{"compound": "AlGa₂P₂As", "space_group": "Cm, #8", "system": "(010) slab, 5.9 Å slab", "method": "GGA-PBEsol", "computed direct gap E_g,dir [eV]": 0.686}
{"compound": "ZrLaBr₂", "space_group": "R3m, #160", "system": "two-dimensional (2D) nanosheet, layer count 2", "method": "vdW-DF-C09", "remark": "doubtful", "vacuum work function [eV]": 4.24}
{"compound": "NiCo₂Fe", "space_group": "P4/mmm, #123", "method": "AM05", "formation energy [eV atom⁻¹]": -0.02}
{"compound": "NiFe₃B₂", "space_group": "Fmm2, #42", "system": "(110) slab, 3.6 Å slab", "method": "GGA-PBEsol", "DOS within ~0.2 eV of E_F [states/eV per atom]": 0.735, "spin polarization ratio near the Fermi energy [%]": -32.97, "highest spin magnetic moment among all atomic sites [Bohr magnetons]": 2.493}
{"compound": "Co₂MoB₄", "space_group": "Immm, #71", "system": "(001) slab, 12.4 Å slab", "method": "GGA-PBEsol", "mean nearest-neighbour distance [Å]": 1.925, "film thickness t from the outermost nuclear positions [Å]": 10.60, "separation of the closest pair of atoms [Å]": 1.782}
{"compound": "ordered LaBr₀.₅Cl₂.₅", "space_group": "Pm, #6", "method": "GGA-PBEsol", "static dielectric constant ε_0": 9.3}
{"compound": "ordered MoSSe₀.₅Te₀.₅", "space_group": "P3m1, #156", "system": "nitrogen on the selenium site (site 1 of 2), substitution level 1/6", "method": "rVV10", "computed E_gap (HOMO-LUMO) [eV]": 0.000}
{"compound": "Mg3Zn2CdTe6", "space_group": "P31m", "method": "PET-OMat-S (machine-learned potential)", "S-wave velocity of the polycrystalline material [km s⁻¹]": 1.810, "Debye temperature derived from elastic moduli [K]": 187.9}
{"compound": "ZnAu₃", "space_group": "Pm3̄m, #221", "system": "(111) slab, 11.6 Å slab", "method": "GGA-PBE", "remark": "doubtful: the k-mesh, or the interpolation on it, may be too coarse", "DOS within ~0.2 eV of E_F [states/eV per atom]": 0.431}
{"compound": "AlInO₃", "space_group": "P6₃/mmc, #194", "system": "neutral oxygen-site vacancy (3-fold site), 30-atom supercell", "method": "HSE", "computed largest energy gap near the Fermi level [eV]": 1.786, "computed E_gap (HOMO-LUMO) [eV]": 1.786}
{"compound": "ZnO", "system": "(101̄0) slab, 11.4 Å slab", "method": "GGA-PBE", "E_surf [J m-2]": 0.85}
{"compound": "HfZr₂Ba₃O₉", "space_group": "P3̄m1, #164", "system": "indium on the barium site (site 2 of 2), substitution level 1/6", "method": "GGA-PBE", "substitutional energy [eV]": 5.24}
{"compound": "zinc-blende BP", "space_group": "F4̄3m, #216", "method": "GGA-PBEsol", "volume [Å³/atom]": 11.6, "measured": "volume = 11.77 Å³/atom (diffraction)"}
{"compound": "WHfO₅", "space_group": "Pm, #6", "system": "chlorine on the oxygen site (site 5 of 5), substitution level 1/20", "method": "r²SCAN", "remark": "doubtful", "relative change in volume per atom [%]": 4.047}
{"compound": "BAl₂As₂Sb", "space_group": "Imm2, #44", "system": "(100) slab, 7.8 Å slab", "method": "DFT-LDA", "conduction band minimum below the vacuum level [eV]": 4.58}
{"compound": "BiYNa", "space_group": "I4/mmm, #139", "system": "(100) slab, 4.5 Å slab", "method": "GGA-PBE", "mean nearest-neighbour distance [Å]": 3.195, "film thickness t from the outermost nuclear positions [Å]": 2.978, "separation of the closest pair of atoms [Å]": 3.042}